Task: estimate the PW91 result for a two-dimensional crystal of MoS2 (molybdenum disulfide) (+1.5% uniaxial strain along a shortest lattice vector) (remark: doubtful: the k-points may have missed a band edge, or a crossing of bands).
Answer: calculated minimum direct band gap 1.606 eV

Task: estimate the HSE06@PBE result for Hf3SnS8 (I-42m).
Answer: calculated minimum direct band gap 2.235 eV

Q: What does DFT-PBEsol give for MgCdZn6O8 (Cm) (-0.5% biaxial strain in the (001) plane)?
A: The calculated minimum direct band gap is 0.790 eV.

Task: estimate the HSE06@PBE result for orthorhombic Rb2SnAs2 (Ibam, no. 72).
Answer: calculated minimum direct band gap 1.678 eV

Task: estimate the PBE0@PBE result for a two-dimensional crystal of AlN (aluminum nitride).
Answer: calculated minimum direct band gap 5.593 eV

Task: estimate the hybrid DFT (HSE06) result for tetragonal GaAl4P5 (I-4m2, no. 119) (+1% biaxial strain in the (001) plane, other dimensions held).
Answer: calculated minimum direct band gap 2.381 eV

Task: estimate the PBE+U result for orthorhombic GeSn3O8 (Pmmm, no. 47).
Answer: calculated minimum direct band gap 0.542 eV

Q: What does HSE06@PBE give for monoclinic In2Sb2Se3Te3 (Cm, no. 8)?
A: The calculated minimum direct band gap is 0.587 eV.

Task: estimate the DFT (LDA) result for monoclinic GeC3O8 (C2, no. 5).
Answer: calculated minimum direct band gap 4.284 eV

Q: What does PBE0 give for cubic ZrPtGe (F-43m, no. 216) (at 4 GPa)?
A: The calculated minimum direct band gap is 3.254 eV.

Q: What does PBE+rVV10L give for monoclinic SnMgO2 (P21/m, no. 11)?
A: The calculated minimum direct band gap is 2.296 eV.

Q: What does HSE03 give for orthorhombic BaTiTe2H2 (Pmm2, no. 25) (+1.5% biaxial strain in the (100) plane)?
A: The calculated minimum direct band gap is 0.409 eV.

Task: estimate the DFT-PBEsol result for rhombohedral YInN2 (R-3m, no. 166).
Answer: calculated minimum direct band gap 1.913 eV

Q: What does hybrid DFT (HSE06) give for rhombohedral InAlO3 (R3m, no. 160)?
A: The calculated minimum direct band gap is 4.138 eV.

When SiO2 (P42/mnm) is measured, the optical gap is 8.75 eV (single crystal, 290 K, optical absorption threshold).
Q: What does SCAN give for tetragonal SiO2 (silica) (I4/mmm, no. 139)?
A: The calculated minimum direct band gap is 6.011 eV.

Task: estimate the DFT-PBE result for cubic Na2O (sodium oxide) (Fm-3m, no. 225) (+2.4% biaxial strain in the (110) plane).
Answer: calculated minimum direct band gap 1.702 eV